Simulation summary

NaKSi7 in #156 was studied in DFT (PBE), where its DOS within ~0.2 eV of EF equals 0.218 states/eV per atom.
orthorhombic NiLi2O2 was studied in rev-vdW-DF2, where its calculated smallest direct gap equals 1.054 eV.
Within PET-OMat-S (machine-learned potential), Si2GeN4 in #1 (+1% [010] uniaxial strain) is found to have a strain energy per atom of 0.983 meV/atom and an axial stress under uniaxial loading (tensile positive) of 2.832 GPa.
Within rev-vdW-DF2, PbSi3C6 in #160 is found to have a V/N of 11 Å³ per atom.
CoPd5Ge2Si in Pm was studied in MACE-MPA-0 (machine-learned potential), where its formation energy per atom equals -0.4 eV/atom.
Within r2SCAN meta-GGA, AlW4Nb2Ta in #123 ((110) in-plane biaxial strain of +1.2%) is found to have a V/N of 17 Å³ per atom.
SnHf2Sr3O9 in #123 (shear strain of +3.6% between the [110] and [001] directions) was studied in DFT (PBE), where its calculated band gap Eg equals 2.7 eV.
theta-Al2O3 in #12 ((001) in-plane biaxial strain of +3%) was studied in DFT (PBEsol), where its min. optical phonon freq. at Γ (imag. as negative) equals 185.7 cm⁻¹.
Within DFT (PBEsol), ZnMg2O3 in #12 is found to have an electron effective mass m* of 0.30 mₑ.
Within PBEsol+D3, Ga3As2Bi in #119 is found to have a formation energy per atom of -0.1 eV/atom.
Within DFT (PBEsol), Pb2HfTaO6 in P4/mmm (-1% biaxial strain in the (001) plane) is found to have a V/N of 13 Å³ per atom.
ThCr2Si2-type Co2BaAs2 was studied in RPBE, where its magnetization M equals 0.2 Bohr magnetons per atom.
Within B3LYP, ordered Mg0.5Zn0.5Se0.25Te0.75 in #6 ((001) in-plane biaxial strain of +2%) is found to have a calculated smallest direct gap of 2.020 eV.
Ti2BiKO6 in #225 (6 GPa) was studied in SevenNet-0 (machine-learned potential), where its V/N equals 12 Å³ per atom.
SnNiMn2 in #40 was studied in DFT (PBE), where its V/N equals 14 Å³ per atom.
Within PBE+D3(BJ), MoSSe in #187 (-2.4% biaxial (0001) strain at constant perpendicular cell length) (remark: without LO-TO splitting) is found to have a top zone-centre optical mode of 467 cm⁻¹. Measurements on MoSSe (Janus 2H-type monolayer, P3m1) find a highest zone-centre phonon of 441 cm⁻¹ (monolayer, 298 K, Raman).